rhombohedral Sn₄Se₃Te [R3̄m, no. 166] (+1.5% biaxial strain in (0001), no Poisson relaxation) was studied in HISS, where its theoretical band gap equals 0.00 eV. tetragonal PdHfSc₂ [P4/mmm, no. 123] (at the lattice parameters of Sc₂HfCu) was studied in HSE06, where its theoretical band gap equals 0.00 eV. Within HSE06, zircon (ZrSiO₄) ((110)-plane biaxial strain: +4.5%) is found to have a theoretical band gap of 6.03 eV. As measured, unstrained ZrSiO4 (body-centred tetragonal, I41/amd) has a band gap of 6.5 eV (approximate). orthorhombic Na₂RbH₃ [Immm, no. 71] (under uniaxial strain of -0.75% in the [001] direction) was studied in PBEsol, where its theoretical band gap equals 2.92 eV. Within PBEsol+SOC, trigonal SnPAsO₆ [P312, no. 149] (at the lattice parameters of SnVAsO₆) is found to have a theoretical band gap of 0.00 eV. Ga5P2As2Sb [R3m] (+0.5% biaxial strain in the (10-10) plane) was studied in PBEsol0+SOC, where its theoretical band gap equals 0.95 eV. Within PBEsol, rhombohedral Zn₂AgCa [R3m, no. 160] is found to have a theoretical band gap of 0.00 eV. Within r²SCAN0, cubic BAs [F4̄3m, no. 216] ([110], [001] shear strain component = +1.12%) is found to have a theoretical band gap of 2.58 eV. Experiment gives unstrained BAs (zincblende, F-43m) a band gap of 1.82 eV. L12 CrNi3 [Pm-3m] (+2% uniaxial strain along [001], other dimensions held) was studied in PBEsol+DMFT, where its theoretical band gap equals 0.00 eV. Within r²SCAN+D3(BJ), tetragonal AlAgTe₂ [I4̄2d, no. 122] ((110)-plane biaxial strain: +1.6%) is found to have a theoretical band gap of 1.69 eV. When unstrained AlAgTe2 (chalcopyrite, I-42d) is measured, the band gap is 2.2 eV. Within MN12-SX, hexagonal YSi₂ [P6/mmm, no. 191] (under uniaxial strain of +1.6% in the [0001] direction) is found to have a theoretical band gap of 0.00 eV. As measured, unstrained YSi2 (phase not stated) has a band gap of 0 eV (metallic, no gap). Within HSE06, trigonal Sc₃GeTe₂ [P3̄m1, no. 164] (at the lattice parameters of Y₃GeTe₂) is found to have a theoretical band gap of 0.00 eV. triclinic InAlY₂Br₈ [P1̄, no. 2] was studied in evGW@r²SCAN, where its theoretical band gap equals 3.97 eV. Within PBE0-1/3, orthorhombic Li₂GeSSe₂ [Cmc2₁, no. 36] is found to have a theoretical band gap of 4.12 eV. tetragonal Co₆NbHfSc₄ [I4/mmm, no. 139] was studied in HSE06, where its theoretical band gap equals 0.00 eV. Within TM, FeCu3 [P4/mmm] is found to have a theoretical band gap of 0.00 eV. rhombohedral AlIn₅Sb₆ [R3, no. 146] was studied in PBE0, where its theoretical band gap equals 1.19 eV. Within SCAN, Ga3AlPAs3 [Pmm2] is found to have a theoretical band gap of 1.26 eV. hexagonal TaSe₂ [P6₃/mmc, no. 194] was studied in HSE06, where its theoretical band gap equals 0.00 eV. When it is measured, the band gap is 0 eV (a metal, no gap). Within r²SCAN+rVV10, orthorhombic ZnCoTi [Cmcm, no. 63] (at the lattice parameters of ZrCoZn) is found to have a theoretical band gap of 0.00 eV. Within PBEsol, cubic IrMnTe [F4̄3m, no. 216] is found to have a theoretical band gap of 0.00 eV. orthorhombic Zr₂ScMg [Pmm2, no. 25] was studied in HSE06, where its theoretical band gap equals 0.00 eV. Within HSE06, monoclinic SnPbZnMgS₄ [P2/m, no. 10] is found to have a theoretical band gap of 0.43 eV. SiGe [P63mc] was studied in HSE06, where its theoretical band gap equals 1.10 eV. Experiment gives Si0.5Ge0.5 (alloy, amorphous) an optical gap of 1.43 eV (film, hydrogenated a-Si,Ge:H, about 50 at.% Ge, magnetron sputtered, Tauc plot). rhombohedral Sn₂Si₃C₄Ge [R3m, no. 160] (pressure: 6 GPa) was studied in LDA, where its theoretical band gap equals 0.00 eV. rhombohedral Ga₂SrB₂O₇ [R32, no. 155] was studied in DD-RSH-CAM, where its theoretical band gap equals 8.48 eV. tetragonal ZnAu₃ [P4/mmm, no. 123] was studied in HISS, where its theoretical band gap equals 0.00 eV. Within r²SCANh, MgZnO2 [P4/mmm] (-1% uniaxial strain along [110]) is found to have a theoretical band gap of 3.27 eV. Experiment gives Mg0.5Zn0.5O (alloy) a band gap of 4.5 eV (film, metastable solid solution). Within HSE06, tetragonal Ni₂VSi₃ [P4̄m2, no. 115] is found to have a theoretical band gap of 0.00 eV. hexagonal Sr₃Na₃P₂Sb [P6̄2m, no. 189] was studied in r²SCAN+D3(BJ), where its theoretical band gap equals 1.39 eV. Within PBEsol, triclinic AlGa₂InO₆ [P1, no. 1] is found to have a theoretical band gap of 2.39 eV. Within revPBE0, rhombohedral CdB₂PbO₆ [R3̄, no. 148] is found to have a theoretical band gap of 3.66 eV.